First-principles data

optB88-vdW run on MoVS3Te (Pmn21) finished: cell volume per atom = 20.1 Å3/atom
PBE run on Sn3Ge4Si5 (P3m1) finished: cell volume per atom = 25.4 Å3/atom
r2SCAN run on In2Ga2AlP5 (R3m), -1.2% biaxial strain in the (0001) plane finished: cell volume per atom = 22.0 Å3/atom
r2SCAN+rVV10 run on thortveitite-type YPS finished: cell volume per atom = 12.9 Å3/atom; vs measured: volume 12.92 Å³/atom (280 K, diffraction)
CHGNet 0.3.0 (machine-learned potential) run on CuPt-ordered In2AsSb, -1.5% isotropic strain within the (10-10) plane finished: cell volume per atom = 32.6 Å3/atom
LDA run on InBAl2P4 (Pm) finished: cell volume per atom = 18.7 Å3/atom
WC run on fcc palladium finished: cell volume per atom = 14.7 Å3/atom; vs measured: volume 14.71 Å³/atom (diffraction)
PET-OMat-S (machine-learned potential) run on In2AlGaO6 (Cm), +4.5% isotropic strain within the (100) plane finished: cell volume per atom = 12.8 Å3/atom
PW91 run on face-centered cubic gold finished: cell volume per atom = 18.2 Å3/atom; vs measured: volume 16.88 Å³/atom (293 K, diffraction)
PBE run on hafnium zirconate (P-4m2), uniaxial strain ε = -1.6% along [001] finished: cell volume per atom = 11.2 Å3/atom
PBE+D3(BJ) run on NbWS2Se2 (P-6m2) finished: cell volume per atom = 19.2 Å3/atom
GFN1-xTB (tight binding) run on SnSiGe2 (P3m1) finished: cell volume per atom = 25.7 Å3/atom
PBEsol run on Ti3NiSi4 (Pm), +2% isotropic strain within the (001) plane finished: cell volume per atom = 13.8 Å3/atom
PBE run on HfVSi2 (Pmmm) finished: cell volume per atom = 15.3 Å3/atom
r2SCAN run on MgO (Fm-3m) finished: cell volume per atom = 9.3 Å3/atom; vs measured: volume 9.34 Å³/atom (296 K, diffraction)
PET-OMAD-S (machine-learned potential) run on CaPtZnGa (R3m) finished: cell volume per atom = 20.2 Å3/atom